Simulation summary

DFT-PBE predicts that Sc3PbC (space group Pm-3m) (+1.5% biaxial strain in the (001) plane, other dimensions held) has a density of states within about 0.2 eV of the Fermi level of 0.546 states/eV per atom, an energy relative to the unstrained cell of 6.258 meV/atom and a mean in-plane stress, positive in tension of 3.431 GPa.

DFT-PBEsol predicts that a sheet of ZrSe2 (-2.4% uniaxial strain along a shortest lattice vector) has a mean distance to the nearest neighbour of 2.662 Å, a height between the outermost atoms of 3.190 Å, a shortest distance from Zr to its first shell of neighbours of 2.662 Å, a longest distance from Zr to its first shell of neighbours of 2.679 Å and a transverse strain in the plane of 0.490 %.

DFT-PBE predicts that BaCaLaAsO6 (space group F-43m) has an energy of formation of -2.44 eV/atom.

DFT-PBE gives PtPdSi4 (space group R-3m) (+4.5% shear strain between [1-100] and [0001]) (remark: doubtful) an energy relative to the unstrained cell of -1.521 meV/atom.

DFT (LDA) gives BAlP2 (space group R3m) a volume of 15.5 Å³/atom.

rSCAN predicts that ZrGe2Si3N8 (space group C2) (remark: doubtful) has a hole mass (harmonic mean over directions) of 2.005 m_e.

GW (G0W0 from PBE) gives GeSi3O8 (space group P2/m) (+2% biaxial strain in the (001) plane, other dimensions held) a calculated smallest direct gap of 5.362 eV.

DFT (r2SCAN) gives TiMn2 (space group P6_3/mmc) (-2.4% biaxial strain in the (0001) plane) a density of states within about 0.4 eV of the Fermi level of 0.663 states/eV per atom, a spin polarisation near the Fermi level of -16.56 %, a largest spin moment on one atom of 3.288 μB, an energy relative to the unstrained cell of 11.42 meV/atom and a mean in-plane stress, positive in tension of -5.601 GPa.

DFT-PBEsol predicts that Ta2Cr3NbC6 (space group Pmmm) (remark: doubtful) has a density of states within about 0.4 eV of the Fermi level of 0.538 states/eV per atom.

DFT-PBEsol gives ordered Zr0.75Ti0.25S2 (space group P-43m) (remark: without LO-TO splitting) a top optical phonon of 375 cm-1.

DFT-PBEsol predicts that TiSiO4 (space group F-43m) (on the lattice of SnSiO4) has a shear modulus (Hill average) of 31.72 GPa, a Young's modulus (Hill average) of 84.14 GPa, an elastic constant C11 of 110.6 GPa, an elastic constant C12 of 65.74 GPa and an elastic constant C44 of 40.01 GPa.

DFT-PBE predicts that rhombohedral BiAlO3 (space group R3c) has an energy of formation of -2.05 eV/atom.

Experimentally, unstrained PbGeO3 (R-3) has a volume of 17.08 Å³/atom (293 K, diffraction). DFT-PBEsol predicts that PbGeO3 (space group Pm-3m) (-1% uniaxial strain along [001]) has a volume of 11.3 Å³/atom.

PET-OMAD-S (machine-learned potential) gives LiAuB2C2 (space group Imm2) (remark: without LO-TO splitting) a top optical phonon of 1119 cm-1.

DFT-PBEsol gives ordered Mg0.5Cd0.5Te (space group P3m1) (remark: doubtful) a mean electronic relative permittivity of 6.916 and a long-wavelength refractive index (mean over directions) of 2.630.

GW (G0W0 from PBE) predicts that CaHBr (space group P4/nmm) (-1% biaxial strain in the (001) plane) has a calculated smallest direct gap of 6.286 eV.

Stillinger-Weber (force field) predicts that CdHgZnSe3 (space group P3m1) has a lowest optical phonon at the zone centre (negative if imaginary) of 43.34 cm⁻¹.

DFT (r2SCAN) predicts that TiNbAlC (space group P-3m1) has a lattice constant a of 3.074 Å, a lattice constant c of 27.75 Å, a density of 5.259 g/cm³, a mean distance to the nearest neighbour of 2.322 Å, a shortest distance from C to its first shell of neighbours of 2.102 Å and a longest distance from C to its first shell of neighbours of 2.197 Å.

AM05 predicts that a 2D slab of InSbS3 has a calculated band gap of 1.43 eV.

DFT (r2SCAN) gives Sc2Li2Sn (space group P4/mbm) a volume of 20.2 Å³/atom.

DFT-PBEsol gives Cu3In2AlO6 (space group C2/m) (-1% uniaxial strain along [100]) a longest distance from O to its first shell of neighbours of 2.177 Å and a mean transverse strain of 0.396 %.

PBE0 gives ScAl3N4 (space group P-43m) a calculated band gap of 5.20 eV.

DFT-PBE predicts that Li2TaSbO6 (space group P4/m) has a volume of 11.5 Å³/atom.

DFT-PBE predicts that Ag5CuSn2 (space group Pmm2) (-2.4% uniaxial strain along [100]) has a lattice constant a of 4.669 Å, a lattice constant b of 5.952 Å, a lattice constant c of 5.360 Å, a density of 9.368 g/cm³, a mean distance to the nearest neighbour of 2.898 Å and a shortest distance from Sn to its first shell of neighbours of 2.896 Å.

MACE-MPA-0 (machine-learned potential) gives B4NPAs2 (space group R3m) an elastic constant C11 of 135.5 GPa, an elastic constant C12 of 278.7 GPa, an elastic constant C13 of 104.3 GPa, an elastic constant C33 of 370.8 GPa and an elastic constant C44 of 53.32 GPa.

DFT (r2SCAN) predicts that Ba2SrTi3O9 (space group Cmmm) (-2% biaxial strain in the (001) plane) (remark: doubtful) has a hole mass (harmonic mean over directions) of 1.180 m_e.

SevenNet-l3i5 (machine-learned potential) predicts that ordered Ge0.5Si2.5N4 (space group I-4) (+3% biaxial strain in the (001) plane, other dimensions held) has an energy relative to the unstrained cell of 28.46 meV/atom and a mean in-plane stress, positive in tension of 14.38 GPa.

PBE+U gives RbK2Ni3F9 (space group P6_3/mmc) a largest spin moment on one atom of 1.830 μB.

In experiments on Zr (P6/mmm), the shear modulus is 45.1 GPa (ultrasonic interferometry at 6.9-10.9 GPa) and the Young's modulus is 118.3 GPa (ultrasonic velocities). EAM (force field) gives omega-Zr (space group P6/mmm) a shear modulus (Hill average) of 27.60 GPa, a Young's modulus (Hill average) of 75.76 GPa, an elastic constant C11 of 160.5 GPa, an elastic constant C12 of 93.28 GPa, an elastic constant C13 of 49.24 GPa and an elastic constant C33 of 187.5 GPa.

DFT-PBEsol gives Zn4P2S (space group P4/mmm) (on the lattice of Zn4As2S) a calculated band gap of 0.00 eV.

DFT-PBE predicts that TiMnN (space group I-4m2) has a net moment of 0.84 μB/atom.

As measured, YNbO4 (monoclinic fergusonite, C2/c) has a band gap of 4.55 eV (powder, UV-vis diffuse reflectance). hybrid DFT (HSE06) predicts that YNbO4 (space group P21) has a calculated smallest direct gap of 4.292 eV.